Computed values

Crystal  Symmetry  Case  Theory  Remark  Result  lab value
HfTiO$_{4}$  P2$_{1}$2$_{1}$2  biaxially strained by -2% in the (001) plane  DFT-PBE  -  lattice constant a 4.637 Å; lattice constant b 5.012 Å; lattice constant c 5.798 Å; density 7.155 g/cm³; mean distance to the nearest neighbour 1.951 Å; shortest distance from O to its first shell of neighbours 1.892 Å  unstrained HfTiO4 (Pbcn): density 7.21 g/cm³
InGaAsSb  Pmm2  +2.4% uniaxial strain along [100], other dimensions held  DFT-PBE  -  calculated band gap 0.00 eV  -
cubic Ca2AuN  Fm-3m  at 7.5 GPa  HSE06@PBE  -  calculated smallest direct gap 1.367 eV  -
SrAl2NbO6  R32  -  DFT-PBEsol  -  density of states within about 0.2 eV of the Fermi level 0.481 states/eV per atom  -
rhombohedral TiBiFe2O6  R3  +4.5% (0001) biaxial strain  revTPSS  -  net moment 0.01 μB/atom  -
GeSiP2  P3m1  -  DFT-HSE06  -  calculated band gap 1.53 eV  -
AgCuIn4  I422  +2% uniaxial strain along [001]  DFT-r2SCAN  -  lowest optical phonon at the zone centre (negative if imaginary) 58.49 cm⁻¹  -
GeSSe  P3m1  -  PBE+D3(BJ)  -  lowest optical phonon at the zone centre (negative if imaginary) 140.3 cm⁻¹  -
Cd$_{2}$SSe  P-4m2  -  r2SCAN+D3(BJ)  -  shear modulus (Hill average) 15.53 GPa; Young's modulus (Hill average) 42.83 GPa; elastic constant C11 85.88 GPa; elastic constant C12 38.39 GPa; elastic constant C13 53.45 GPa  -
CsCaH$_{3}$  Pm-3m  biaxially strained by -1% in the (111) plane  r2SCAN+D4  -  hole mass (harmonic mean over directions) 0.884 m_e; energy relative to the unstrained cell 0.736 meV/atom; mean in-plane stress, positive in tension -0.620 GPa  -
TlScS2  P63/mmc  +1% biaxial strain in the (0001) plane  DFT-PBEsol  -  lowest optical phonon at the zone centre (negative if imaginary) 34.90 cm⁻¹; mean electronic relative permittivity 9.214; long-wavelength refractive index (mean over directions) 3.035  -
Li2TiWO6  R3  at 9 GPa  DFT-PBEsol  -  calculated smallest direct gap 3.621 eV  -
Zr$_{2}$CSn MAX phase  -  ε$_{biax}$ = +1.5% in the (0001) plane, all other strains zero  DFT-PBEsol  -  density of states within about 0.2 eV of the Fermi level 0.394 states/eV per atom; energy relative to the unstrained cell 7.220 meV/atom; mean in-plane stress, positive in tension 4.475 GPa  -
tetragonal perovskite SrHfO$_{3}$  -  -  DFT-PBE  -  lowest optical phonon at the zone centre (negative if imaginary) -76.61 cm⁻¹; mean electronic relative permittivity 4.369; long-wavelength refractive index (mean over directions) 2.090; birefringence (extraordinary less ordinary index) 0.030  -
SiGe  P63/mmc  -  GFN1-xTB (tight binding)  -  density of states within about 0.2 eV of the Fermi level 0.496 states/eV per atom; mean Fermi velocity 6.301 10⁵ m/s; energy relative to the I-4m2 structure -53.25 meV/atom  -
GeSi$_{3}$O$_{8}$  Cmmm  shear strain of +3.38% between the [010] and [001] directions  HSE06@PBE  -  calculated band gap 5.90 eV  -
CuSe  P4$_{2}$/mmc  -  DFT-PBEsol  -  lowest optical phonon at the zone centre (negative if imaginary) 110.8 cm⁻¹  -
CdHgZn$_{3}$Te$_{5}$  Cc  -  DFT-PBEsol  -  energy of formation -0.34 eV/atom  -
BiAuPdSn  P3m1  -  DFT-r2SCAN  -  density of states within about 0.2 eV of the Fermi level 0.397 states/eV per atom; mean Fermi velocity 9.498 10⁵ m/s  -
HfSn3S2Se6  P3m1  -  DFT (LDA)  -  mean electron mass 0.49 m_e  -
AuBiS$_{4}$  P2/m  -  DFT-PBE  doubtful: it includes the strain energy of another functional's geometry  energy of formation -0.05 eV/atom  -
Mn$_{2}$OTe  R-3m  -  DFT-PBEsol  doubtful  energy of formation -0.45 eV/atom  -
Zr$_{3}$MoSe$_{4}$Te$_{4}$  P3m1  -  MACE-MPA-0 (machine-learned potential)  doubtful: it includes the strain energy of another functional's geometry  energy of formation -0.85 eV/atom  -
ZrAs$_{2}$  Pnma  -  MACE-MPA-0 (machine-learned potential)  -  volume 19.1 Å³/atom  volume 18.87 Å³/atom (diffraction)